Computed values

Crystal	Space group	Functional	Remark	Calculated band gap [eV]	measured
Nb$_{11}$O$_{12}$V	I4/mmm, #139	r²SCAN+U	-	0.00	-
LiBeSb	P63mc	HSE06	-	1.32	-
HfBi6Te2	P-3m1	r²SCAN+D4	-	0.00	-
In4Te2S	P2/m	HSE06	-	0.38	-
Dy2CdGe2	P4/mbm	PBEsol	4f levels left out	0.00	-
NNaO$_2$	Imm2, #44	HSE06	-	4.36	optical gap 3.22 eV (77 K, optical absorption onset)
ScAl2N3	Cmc21	DD-r²SCANH	-	4.84	-
Zn5Te4Se	P3m1	HSE06+D3	-	1.54	-
Ho5Al4	P63/mcm	r2SCAN	4f levels left out	0.00	-
CaMg$_2$P$_2$	P-3m1, #164	r²SCANh	-	2.24	-
ordered Hg$_{0.25}$Zn$_{0.75}$Sb$_2$	P2$_1$, #4	HSE06	-	0.99	-
Ga$_2$HgS$_2$	R-3m, #166	HSE06	-	1.49	-
BaIn$_2$O$_{12}$P$_3$Rb	P2$_1$3, #198	HSE06	-	5.64	-
marcasite-type RuSb2	Pnnm	r²SCAN+rVV10	-	0.15	band gap 0.29 eV (marcasite, single crystal, electrical resistivity)
Ag$_2$GeMgS$_4$	Pc, #7	HSE06	-	2.57	-
Al$_9$C$_{10}$Mg$_5$Y	P1, #1	r²SCANh	-	2.39	-
AgKS	Cmcm, #63	HSE06	-	2.58	-
ordered Hg$_{0.5}$Cd$_{1.5}$InAsS$_2$	Pmn2$_1$, #31	HSE06	-	0.55	-
Br$_5$Te$_2$Zr	C2/m, #12	HSE06	-	1.38	-
Cd$_2$MgSb$_2$	P4$_2$/nmc, #137	HSE06	-	0.76	-
ordered AgIn$_{0.5}$Ga$_{0.5}$Te$_2$	I-4, #82	HSE06	-	1.08	AgIn0.5Ga0.5Te2 (alloy, I-42d): band gap 1.14 eV (film, optical absorption)
Al$_6$O$_{12}$Te	P-1, #2	HSE06	-	4.46	-
O$_2$Sn	C2/m, #12	HSE06	-	2.96	O2Sn (phase not stated): band gap 3.5 eV (before swift heavy ion irradiation)
GeWO5	P-1	r²SCANh	-	4.08	-